DFT results

At the PBEsol level, scandium at the strontium position (ScSr) (site 1 of 2) in monoclinic ordered Ba0.25Sr0.75F2 (space group C2/m) (doped with 16.7% scandium) shows a unit-cell edge length a of 13.65 Å, a lattice parameter b of 4.093 Å, a cell parameter along the c axis of 7.074 Å, an average of the 8 shortest interatomic distances from the doping site of 2.341 Å and an atomic volume change ΔΩ/Ω_0 of -3.576 %.
At the PBE level, trigonal Nb2ZrC3 (space group P-3m1) shows a unit-cell edge length a of 3.223 Å and a cell parameter along the c axis of 7.883 Å.
According to PBEsol, hafnium at the molybdenum position (HfMo) (site 4 of 4) in orthorhombic TiTa3Mo4 (space group Cmm2) (doped with 6.25% hafnium) has a unit-cell edge length a of 3.193 Å, a lattice parameter b of 4.608 Å, a cell parameter along the c axis of 17.79 Å, an average of the 14 shortest interatomic distances from the doping site of 2.967 Å and an atomic volume change ΔΩ/Ω_0 of 0.949 %.
At the PBEsol level, phosphorus at the carbon position (PC) (next to 6 Zr) in trigonal Zr4Nb2C3N3 (space group P-3m1) (doped with 16.7% phosphorus) shows a unit-cell edge length a of 3.237 Å, a cell parameter along the c axis of 16.01 Å, an average of the 6 shortest interatomic distances from the doping site of 2.620 Å and an atomic volume change ΔΩ/Ω_0 of 3.297 %.
According to PBE, oxygen at the nitrogen position (ON) in tetragonal Hf2CN (space group P4/mmm) (1-in-8 replacement) has a unit-cell edge length a of 3.250 Å, a cell parameter along the c axis of 4.586 Å, an average of the 6 shortest interatomic distances from the doping site of 2.368 Å and an atomic volume change ΔΩ/Ω_0 of 0.124 %.
At the PBEsol level, hexagonal ScTaCO (space group P-6m2) shows a unit-cell edge length a of 3.113 Å and a cell parameter along the c axis of 10.74 Å.
According to PBE, trigonal Ni2In3 (space group P-3m1) has a unit-cell edge length a of 4.432 Å, a cell parameter along the c axis of 5.369 Å, a ρ of 8.395 g cm⁻³, an average nearest-neighbor distance of 2.660 Å and a minimum distance between any two atoms of 2.658 Å. In experiments on it, a = 4.39 Å (experimental value quoted from a crystallographic compilation).
According to PBEsol, monoclinic CuTe2I (space group P21/c) has a unit-cell edge length a of 8.605 Å, a lattice parameter b of 4.910 Å, a cell parameter along the c axis of 12.74 Å, a ρ of 6.111 g cm⁻³, an average nearest-neighbor distance of 2.544 Å and a cell angle beta (conventional cell) of 115.9 degrees. Experiment gives it a = 8.665, b = 4.914, c = 16.496 Å (single crystal, 293 K, single-crystal X-ray diffraction, on the paper's own axes).
According to r²SCAN, indium at the cadmium position (InCd) (site 2 of 3) in monoclinic Cd3HgZn2S6 (space group Cm) (1-in-9 replacement) has a unit-cell edge length a of 15.01 Å, a lattice parameter b of 4.030 Å, a cell parameter along the c axis of 9.766 Å, an average of the 4 shortest interatomic distances from the doping site of 2.491 Å and an atomic volume change ΔΩ/Ω_0 of 0.998 %.
At the PBE+D3(BJ) level, P substituting for Se in W2S3Se (space group P3m1) (1 in 4) shows a unit-cell edge length a of 3.187 Å, a cell parameter along the c axis of 12.09 Å, an average of the 3 shortest interatomic distances from the doping site of 2.417 Å and an atomic volume change ΔΩ/Ω_0 of -1.315 %.
According to PBE, orthorhombic ordered Hf0.5Zr0.5O2 (space group Cmmm) has a unit-cell edge length a of 6.909 Å, a lattice parameter b of 6.920 Å and a cell parameter along the c axis of 3.252 Å.
According to r²SCAN, rhombohedral Al4HfZrC5 (space group R3m) has a unit-cell edge length a of 3.328 Å and a cell parameter along the c axis of 40.89 Å.